Computed values

compound & space group & system & functional & remark & result & experiment \\
\hline
InSn2Br5 & I4/mcm & - & HSE06 & - & calculated bandgap 2.8 eV & - \\
Mg7Ga & P-6m2 & - & r²SCAN & - & incompressibility 42 GPa & - \\
monoclinic LiVO3 & - & - & HSE06 & - & calculated bandgap 4.6 eV & band gap 3.1 eV (powder, 295 K, diffuse reflectance) \\
AgMnF4 & P21/c & - & r²SCAN & - & calculated bandgap 1.3 eV & - \\
chalcopyrite CuAlSe2 & I-42d & - & the study of doping limits (r²SCAN+rVV10, against HSE06's band edges) & - & n-type pinning energy below the CBM 1.23 eV; Fermi-level limit for hole doping, measured upward from the top of the valence band -0.33 eV; doping limit (lesser of n-type and p-type) -0.33 eV & - \\
HfTaC & Pnma & - & revTPSS & - & net spin moment 0.0 μB per atom & - \\
C14 Ti2Ni3Si & - & (10-12) slab & r²SCAN & - & workfunction 3.8 eV & - \\
Gd5Ru2O12 & C2/m & - & r²SCAN & - & incompressibility 162 GPa & - \\
Mg7MnTa16O48 & Fmmm & (113) slab & r²SCAN & - & surface formation energy 1.5 J/m^2 & - \\
LiMgAg3 & P21/m & - & r²SCAN & - & OOH adsorption energy (r2SCAN) 2.13 eV & - \\
VMnP2 & Pmc21 & (011) slab & RPBE & - & RPBE ΔE_ads(*H) -0.216 eV; RPBE Ead(CO) -0.97 eV; RPBE adsorption energy of H relative to that of CO 0.75 eV & - \\
Cu6Zn3Sn3Se4S8 & Cm & anion: S & r²SCAN & - & hydrolysis energy (forming H2S) 0.16 eV per H₂O & - \\
Cd5ZnO6 & C2/m & interstitial H atom & r²SCAN & - & V(host + one H atom) − V(host) 8.9 Å^3; change in total magnetic moment of the cell on adding one H atom 0.00 μB & - \\
InMoO4 & Cmmm & - & r²SCAN+rVV10 & - & average volume per atom 12 Å^3/atom & - \\
Ba6VO8 & Fm-3m & - & r²SCAN & - & heat of formation -2.7 eV/atom & - \\
DyCuOSe & P4/nmm & (001) slab & r²SCAN & - & surface formation energy 0.7 J/m^2 & - \\
Rb2HgSnSe4 & I-42m & - & r²SCAN+rVV10 & - & crystal density 5.58 g/cm3; formation energy with respect to competing phases -22 meV atom⁻¹; E_coh per atom 2.97 eV/atom & - \\
RbAgSn3 & I4mm & neutral missing Sn atom & r²SCAN+rVV10 & - & net magnetic moment of the vacancy supercell relative to the pristine supercell 0.00 μB & - \\
ordered GaSe0.5S0.5 & P-3m1 & - & vdW-DF3-opt2 & - & heat of formation -0.6 eV/atom & - \\
YCu6In6 & Immm & (110) slab & r²SCAN & - & surface formation energy 1.0 J/m^2 & - \\
AgI & F-43m & - & the study of doping limits (r²SCAN, against HSE06's band edges) & - & n-type pinning energy below the CBM 1.21 eV; Fermi-level limit for hole doping, measured upward from the top of the valence band -0.24 eV; doping limit (lesser of n-type and p-type) -0.24 eV & - \\
3C-SiC & F-43m & - & r²SCAN, averaged at 300 K, over all directions & - & mean hole effective mass mh* 0.65 m_e & hole mass 0.45 m_e (3C) \\
MgB2O4 & P21/c & - & r²SCAN & - & stabilisation energy of the self-trapped hole relative to the delocalised hole 1.029 eV; position of the hole polaron level relative to the valence band edge 2.74 eV & - \\
CaSmGa & Pnma & (210) slab & r²SCAN & on (210), N next to Ca and Sm, H to Sm & r2SCAN activation energy for dissociation of adsorbed NH3 0.53 eV; transition-state energy ETS for dissociative adsorption of NH3 (r²SCAN) -0.345 eV & - \\
BaLa2ZnS5 & I4/mcm & - & r²SCAN & - & G 35 GPa; Young's modulus E 88 GPa & - \\
Li3SbS4 & Pmn21 & - & HSE06+D3 & - & heat of formation -1.0 eV/atom & - \\
In3O3N & R-3m & - & HSE06 & - & net spin moment 0.0 μB per atom & - \\
Ca2Zr3O8 & C2/m & (100) slab, sites: 1 & the study of adsorption in the RPA (on RPBE's orbitals and r²SCAN's structures) & - & E_ads(F) from the RPA 1.75 eV & - \\
YTiNbO6 & Pna21 & - & r²SCAN+U & - & G 95 GPa; Young's modulus E 245 GPa & - \\
K3Hg8In3 & Immm & (012) slab & r²SCAN+rVV10 & - & surface formation energy 0.5 J/m^2 & - \\
SrCa(O2)2 & C2/m & - & DD-RSH-CAM with spin-orbit coupling & - & calculated bandgap 7.0 eV & - \\
LiSnN & P63mc & - & HSE06+D3 & - & average volume per atom 14 Å^3/atom & - \\